[the RPA on the bulk modulus (on r2SCAN's orbitals)] alpha-divanadium carbide: B0 (RPA) = 238 GPa
[the RPA on the bulk modulus (on r2SCAN's orbitals)] B1 titanium carbide: B0 (RPA) = 260 GPa [experiment: bulk modulus 247 GPa (initial value from lattice parameter compression, shock-based marker pressure scale, high-pressure X-ray diffraction)]
[the RPA on the bulk modulus (on r2SCAN's orbitals)] alpha-alumina (space group No. 167): B0 (RPA) = 258 GPa [experiment: bulk modulus 239 GPa (powder, X-ray diffraction under hydrostatic compression)]
[the RPA on the bulk modulus (on r2SCAN's orbitals)] monoclinic dysprosium oxide: B0 (RPA) = 154 GPa [experiment: Dy2O3 (Ia-3): bulk modulus 150.6 GPa (polycrystal, sonic resonance)]
[the RPA on the bulk modulus (on r2SCAN's orbitals)] HfZr5N5 (space group C2/m): B0 (RPA) = 238 GPa